Calculated properties

Crystal	Space group	System	Functional	Remark	N(E) within ~0.2 eV of EF [states/eV per atom]	Average band velocity magnitude at EF [10⁵ m/s]	Spin polarization near EF [%]	Largest on-site spin moment [Bohr magnetons]	lab value
Heusler TiCo2Al	Fm-3m	+3.6% biaxial strain in the (001) plane	TASK	doubtful	0.333	4.246	66.10	0.990	unstrained TiCo2Al (Fm-3m): ordered moment 0.35 μB (for Co)